According to LDA, LuNbO₄ (space group P4̄m2, #115) has a formation energy of -3.31 eV/atom.
According to r²SCAN, an atomically thin sheet of Hf₂S₂Se₄Zr (+2.25% in-plane uniaxial strain perpendicular to the shortest lattice vector) (remark: without LO-TO splitting) has a highest zone-center phonon frequency of 299 cm-1.
According to PBEsol, an atomically thin sheet of NbSe₄W has a density of states within about 0.2 eV of the Fermi level of 0.588 states/eV per atom and a mean in-plane Young's modulus of the sheet of 98.08 N/m.
According to SevenNet-0+D3(BJ) (machine-learned potential), S₃Sc₂ (space group C2/m, #12) (+0.5% strain applied along the [010] axis) has an energy relative to the unstrained cell of 0.151 meV/atom and a uniaxial stress, positive in tension of 0.473 GPa.
According to PBEsol, AlN₄Ti₃ (space group R3̄m, #166) has an elastic constant C33 of 549.2 GPa, an elastic constant C44 of 199.9 GPa, a Poisson's ratio (Hill average) of 0.220, a longitudinal speed of sound in a polycrystal of 10.30 km/s, a transverse speed of sound in a polycrystal of 6.168 km/s and an elastic Debye temperature of 973.9 K.
At the r²SCAN level, α-Cl₂Hg₃S₂ (at a pressure of 4 GPa) shows a volume of 23.6 Å³/atom. In the lab, Cl2Hg3S2 (I213) at ambient pressure shows a volume of 25.60 Å³/atom (diffraction).
According to PBEsol, HgZnS2 (space group Cm) (+1.5% biaxial strain in the (010) plane, other dimensions held) has an energy relative to the unstrained cell of 4.375 meV/atom and a mean in-plane stress, positive in tension of 2.190 GPa.
At the MACE-MPA-0 (machine-learned potential) level, AgInSe₂ (space group P3m1, #156) shows a volume of 29.3 Å³/atom. In experiments on AgInSe2 (I-42d), the volume is 27.27 Å³/atom (diffraction).
According to HSE06, Cd₂SeTe (space group P3m1, #156) (+1.5% isotropic strain within the (0001) plane) has a calculated band gap of 0.88 eV.
At the PBE level, AsB₄N₂P (space group P1, #1) shows a volume of 10.4 Å³/atom.
According to LDA, In3P2As (space group P3m1) (-1.5% biaxial strain in the (0001) plane) has an energy relative to the unstrained cell of 5.130 meV/atom and a mean in-plane stress, positive in tension of -2.176 GPa.
According to PET-OMat-S (machine-learned potential), Al₃W (space group I4/mmm, #139) has a volume of 15.2 Å³/atom.
At the PET-OMAD-S (machine-learned potential) level, As₂GaIn₃Sb₂ (space group P4̄m2, #115) shows a bulk modulus of 48 GPa.
According to SCAN, Ge₂NbSi₂W (space group P4mm, #99) has a volume of 14.7 Å³/atom.
According to PBE, Fe2Pt3Ni3 (space group C2/m) (+1% biaxial strain in the (001) plane) has a volume of 13.3 Å³/atom.
At the PBEsol level, wurtzite InP (remark: without LO-TO splitting) shows a highest zone-center phonon frequency of 327 cm-1. Measurements on InP (zinc blende, F-43m) find a highest zone-centre phonon of 302 cm⁻¹ (confocal micro-Raman).